Simulation summary

When PtSbS (P213) is measured, the band gap is 0 eV (a metal, no gap). Calculations on PtSbS (P2_13) with HSE06 yield a calculated band gap of 0.00 eV.
Calculations on Sr2FeIr4Ge3 (P-4m2) (+1.5% strain applied along the [110] axis) with MGGAC yield a density of states within about 0.2 eV of the Fermi level of 0.481 states/eV per atom, a spin polarisation near the Fermi level of -32.76 % and a largest spin moment on one atom of 3.249 μB.
Calculations on SnSi4O9 (C2) (at 6 GPa) with PET-OMAD-S (machine-learned potential) yield a volume of 10.6 Å³ per atom.
With r2SCAN, we obtain for Hg2Be2S3Te (P4mm) a volume of 20.6 Å³ per atom.
Calculations on CuAl3As2S2 (P-4m2) (same cell size and shape as CuAl3As2Se2) with HSE06 yield a calculated smallest direct gap of 1.986 eV.
With HSE06, we obtain for BeCd3SeTe3 (Amm2) a volume of 30.2 Å³ per atom.
Calculations on AlBPSb (Pm) (under biaxial strain of -3% in the (001) plane) with N12 yield a density of states within about 0.2 eV of the Fermi level of 0.201 states/eV per atom, an energy relative to the unstrained cell of 11.19 meV/atom and a mean in-plane stress, positive in tension of -2.929 GPa.
Calculations on Ga2NSb (P3m1) (P = 10 GPa) with r2SCAN yield a volume of 16.7 Å³ per atom.
Experimentally, unstrained CdS (P63mc) has a volume of 25.12 Å³/atom (diffraction). With r2SCAN, we obtain for wurtzite CdS (P63mc) (+0.5% uniaxial strain along [1-100]) a volume of 25.5 Å³ per atom.
With PBEsol, we obtain for Pd2CdIn5 (Amm2) a density of states within about 0.2 eV of the Fermi level of 0.325 states/eV per atom.
With SCAN, we obtain for Cu3BiTe4 (P-43m) (remark: doubtful: it includes the strain energy of another functional's geometry) an energy of formation of -0.06 eV per atom.
With r2SCAN, we obtain for Pt2B (P6_3/mmc) a calculated band gap of 0.00 eV.